Computed values

formula & symmetry & functional & mean atomic volume [Å³/atom] & measured \\
\hline
monoclinic potassium cobalt oxide K2CoO2 & No. 14 & r2SCAN & 18.8 & - \\
orthorhombic AgInSeS & No. 24 & r2SCAN & 26.2 & - \\
orthorhombic lithium thallium niobium sulfide LiTl2NbS4 & No. 70 & r2SCAN+rVV10 & 26.5 & - \\
AgSeO3 & C2/m & r2SCAN+rVV10 & 15.5 & - \\
Zr3Pb & I-4 & r2SCAN & 24.1 & - \\
monoclinic Zn15PtO12S4 & No. 8 & r2SCAN & 13.6 & - \\
tetragonal Be15CdGe16P32 & No. 81 & HSE06 & 17.7 & - \\
tetragonal Mn-Pd-Ga compound Mn3Pd12Ga & No. 99 & r2SCAN & 14.8 & - \\
monoclinic chromium zirconium tungsten nitride CrZr24W7N48 & No. 8 & r2SCAN & 12.4 & - \\
tetragonal Tm4As3Se & No. 139 & r2SCAN & 23.1 & - \\
trigonal bismuth selenide Bi2Se & No. 164 & r2SCAN+D4 & 32.0 & - \\
rhombohedral niobium oxide Nb3O & No. 167 & r2SCAN & 14.9 & - \\
Ho6OsO12 & R-3 & r2SCAN+rVV10 & 13.1 & - \\
rhombohedral rubidium lithium gallium fluoride Rb2LiGaF6 & No. 166 & r2SCAN & 14.0 & volume = 14.17 Å³/atom (diffraction) \\
Sr2SiS4 & P21 & r2SCAN+rVV10 & 24.1 & - \\
cubic calcium ruthenium oxide Ca2Ru2O7 & No. 227 & r2SCAN & 12.1 & - \\
rhombohedral Ba-Ca compound Ba6Ca7 & No. 166 & r2SCAN & 55.8 & - \\
tetragonal yttrium tin selenide Y5SnSe4 & No. 87 & r2SCAN+rVV10 & 25.0 & - \\
tetragonal neptunium aluminum germanide NpAl2Ge & No. 123 & r2SCAN & 19.2 & - \\
orthorhombic La5Sb4Te & No. 71 & r2SCAN+rVV10 & 34.6 & - \\
orthorhombic yttrium rhodium oxide YRhO3 & No. 62 & PBEsol & 11.2 & - \\
cubic ruthenium aluminum silicide Ru16AlSi15 & No. 225 & r2SCAN & 12.4 & - \\
orthorhombic hafnium tin oxide Hf2SnO5 & No. 65 & r2SCAN & 13.8 & - \\
monoclinic NbTe2 & - & vdW-DF-cx & 25.5 & volume = 26.20 Å³/atom (diffraction) \\
trigonal YSiTe3 & No. 162 & r2SCAN+rVV10 & 33.3 & - \\
orthorhombic rubidium vanadium oxide Rb2VO3 & No. 63 & r2SCAN+rVV10 & 16.7 & - \\
monoclinic Ag2Al2Se3S & No. 5 & HSE06 & 23.9 & - \\
tetragonal TaNb7Si8O32 & No. 121 & r2SCAN & 10.7 & - \\
monoclinic Bi2P4O13 & No. 15 & r2SCAN & 13.9 & volume = 13.81 Å³/atom (diffraction) \\
monoclinic silver bismuth chromium fluoride Ag8Bi7CrF32 & No. 12 & r2SCAN0 & 15.0 & - \\
tetragonal titanium tin oxide TiSnO4 & No. 113 & r2SCAN+rVV10 & 11.2 & - \\
rhombohedral Zr4CN3 & No. 166 & PBEsol & 12.0 & - \\